crystal, space group, system, method, remark, calculated band gap [eV], measured
trigonal Sn₂TeS₆, P3̄1m, -, TASK, -, 1.28, -
AlB2-type NbB2, P6/mmm, "+3.6% biaxial strain in the (10-10) plane, other dimensions held", DFT (r2SCAN), -, 0.00, "unstrained NbB2 (P6/mmm): band gap = 0 eV (a metal, no gap)"
tetragonal Ti₅Al₁₁, P4mm, uniaxial [110] strain of +3.6%, BEEF-vdW, -, 0.00, -
trigonal PtCu₂Al₃, P3̄m1, -, LDA (VWN), -, 0.00, -
orthorhombic Y₆Rh₂Al₅ZnGe₄, Amm2, -, hybrid DFT (HSE06), -, 0.00, -
rhombohedral NiTiO₃, R3̄, "R3̄ ordered phase, 62% dissimilar pairs", DFT (r2SCAN), not the ground state, 1.54, -
TiMoCN, R3m, at 6 GPa, DFT (PBEsol), -, 0.00, -
palmierite-type Ba₃V₂O₈, -, -, DFT (r2SCAN), -, 4.15, "optical gap = 3.57 eV (powder, diffuse reflectance edge)"
hexagonal FeCo₃Ni₃, P6₃/m, -, rVV10, -, 0.00, -
orthorhombic ZrPb, Cmcm, -, TM, -, 0.00, -
trigonal W₂CrSe₄Te₂, P3m1, under biaxial strain of -0.75% in the (0001) plane, evGW@r²SCAN, -, 0.77, -
monoclinic Ag₂InAsS₄, C2, -, M06-SX, "doubtful: the cells may differ in a second way, such as a distortion that only some of them made, so their differences needn't come from the stated change", 1.96, -
trigonal ZrSnPtSe₆, P3m1, "+3% biaxial strain in (0001), no Poisson relaxation", HSE06+D3, -, 0.59, -
trigonal Ti₂ZrSe₂Te₄, P3m1, under biaxial strain of +1.6% in the (0001) plane, r²SCAN+SOC, -, 0.00, -
orthorhombic Zr₃Nb₃Ir₂, Pmm2, constrained to the Ti₃Nb₃Ir₂ lattice, PBEsol+DMFT, -, 0.00, -
rhombohedral Pb₃HgZn₃S₇, R3m, constrained to the Cd₃HgZn₃S₇ lattice, hybrid DFT (HSE06), -, 1.38, -
orthorhombic Sc₅BiSe₄, Immm, -, DFT (r2SCAN), -, 0.00, -
orthorhombic H₄PdO₂I₂, Pmna, P = 2.5 GPa, revM06, -, 3.44, -
monoclinic Hg₂Be₃Se₃Te₂, Cm, uniaxial [010] strain of +2%, GW (G₀W₀@r²SCAN), -, 1.61, -
A-type Y2O3, P-3m1, -2.4% uniaxial strain along [1-100], DFT (r2SCAN), -, 4.72, unstrained Y2O3 (Ia-3): band gap = 5.6 eV (approximate)
orthorhombic Lu₂S₂Te, Immm, constrained to the Y₂S₂Te lattice, TPSSh, -, 2.58, -
L10 PtMn, -, -, OFR2, -, 0.00, "band gap = 0 eV (metallic, no gap)"
orthorhombic Al₄CO₄, Cmc2₁, "+2% biaxial strain in (001), no Poisson relaxation", GW (G₀W₀@PBEsol), -, 5.61, -
orthorhombic ordered Hf₂Fe₂CuRhAl₀.₅In₁.₅, Fmm2, "+1% biaxial strain in (001), no Poisson relaxation", HSE12s, -, 0.00, -
monoclinic Nb₂Sn₃S₁₀, C2/m, -, mBEEF, -, 0.25, -
LuSb2O4Cl, P4/mmm, -, HSE12, -, 2.00, -
cubic Fe₆Ga₂N, Fm3̄m, -, mTASK, -, 0.00, -
orthorhombic Mo₂As₂P, Imm2, "Imm2 ordered phase, 30% dissimilar pairs", MVS, -, 0.00, -
BeCdHgSe3, P3m1, "+1% biaxial strain in the (0001) plane, other dimensions held", MVS, -, 1.66, -
rhombohedral LaCuF₆, R3̄m, -, PBEsol+SOC, -, 0.41, -
Mg4Zn3CdSe8, C2, "+4.5% uniaxial strain along [001], other dimensions held", hybrid DFT (HSE06), -, 2.55, -
rhombohedral BaBi₂HfO₆, R3, strained +2.25% in shear between [0001] and [11̄00], DFT (PBEsol), -, 2.85, -